Computed values

Q: What does r²SCAN give for AlB3Sb4 (space group P-6m2) (remark: doubtful)?
A: The DOS within ~0.2 eV of E_F is 0.245 states/eV per atom.

Task: estimate the HSEsol result for BaAl2HfO6 (space group P4/mmm, No. 123).
Answer: computed E_gap 3.39 eV

Q: What does GGA-PBEsol give for LaNdO3 (space group P3m1, No. 156)?
A: The ρ is 7.189 g/cm³, the avg. NN distance r_NN is 2.367 angstrom, the cell parameter a is 3.831 angstrom, the cell length c is 6.017 angstrom and the mean distance between the neodymium site and the 4 closest atoms is 2.290 angstrom.

Task: estimate the GGA-PBEsol result for TiSiC2 (space group P3m1, No. 156).
Answer: Voigt–Reuss–Hill shear modulus 80.69 GPa, isotropic Young's modulus in the Voigt–Reuss–Hill (VRH) scheme 212.3 GPa, elastic stiffness constant C11 345.2 GPa, elastic stiffness constant C12 112.8 GPa and elastic stiffness constant C13 111.7 GPa

Task: estimate the r²SCAN result for Li6O2ClBr (space group P4/mmm) (remark: doubtful).
Answer: average electron effective mass 0.43 mₑ

Task: estimate the PET-OMAD-S (machine-learned potential) result for WGeSi (space group Pmc21).
Answer: softest optical mode frequency at q = 0 (negative if unstable) 112.4 cm^-1

Q: What does GGA-PBE give for L12 TiPt3 (under biaxial strain of -0.5% in the (110) plane)?
A: The cell volume per atom is 15.2 Å^3/atom.
In the lab, unstrained TiPt3 (Pm-3m) shows a volume of 14.80 Å³/atom (diffraction).

Task: estimate the GGA-PBEsol result for K2Be2AsP (space group P-6m2, No. 187).
Answer: bulk modulus 45 GPa